Computed values

When the neutral C vacancy in a sheet of CBiO3 (40-site supercell) is calculated with HISS (remark: doubtful), the electron affinity (EA) is 5.17 eV.
When a neutral native Sb interstitial in Ga4BAs3Sb2 [#8] (30-site supercell) is calculated with r²SCAN, the maximum displacement of a host atom from its unrelaxed position is 1.420 Å.
We ran HSE06 on a neutral Ni antisite on the Cu site (next to 4 Al, 6 Cu and 2 Ni) in NiCu5Al2 [#123] (32-atom supercell, referenced to the pure elements) (remark: doubtful: it includes the strain energy of another functional's geometry) and found that its formation energy is -0.26 eV.
We ran HSE06 on a neutral Hg antisite on the Cd site (site 3 of 3) in Cd3HgSe2Te2 [#6] (32-site supercell) and found that its calculated maximum bandgap in the neighbourhood of the Fermi energy is 0.467 eV and its calculated energy gap between occupied and unoccupied states is 0.467 eV.
We ran r²SCAN+D3(BJ)-ATM on an Al-for-Mg substitution in MgTiGa2 [#123] (1/8 substitution) and found that its DOS within ~0.4 eV of EF is 0.406 states/eV per atom.
We ran MVS on a sheet of SbBO3 [#2] (thickness of 4 layers) and found that its VBM depth below vacuum is 6.18 eV.
We ran r²SCAN on FePt5 [#123] and found that its DOS within ~0.2 eV of EF is 1.183 states/eV per atom, its spin polarization near EF is -11.31 % and its largest on-site spin moment is 3.275 μB.
When a (010)-oriented surface of NiAgIn2 [#44] (4.3 Å thick) is calculated with HSE06 (remark: doubtful: the cells may differ in a second way, such as a distortion that only some of them made, so their differences needn't come from the stated change), the electron work function is 3.98 eV.
We ran PBEsol on the neutral O vacancy in Ba7Bi3O2 [#139] (24-site supercell) and found that its DOS within ~0.4 eV of EF is 0.675 states/eV per atom.
We ran r²SCAN+SOC on a (110)-oriented surface of Sc2Cu2Sn [#65] (7.9 Å thick) and found that its DOS within ~0.2 eV of EF is 0.737 states/eV per atom.
Measurements on CaSi2 (R-3m) find a formation enthalpy of -113 kJ/mol, or -0.392 eV per atom (give or take 0.017, at 298 K, from vapour pressures by Knudsen effusion). We ran r²SCAN-L on 6R-CaSi2 (remark: doubtful: it includes the strain energy of another functional's geometry) and found that its enthalpy of formation is -0.40 eV per atom.
When the neutral Ti vacancy in Ti2NbTa2C5 [#166] (40-site supercell) is calculated with r²SCAN, the DOS within ~0.4 eV of EF is 0.263 states/eV per atom.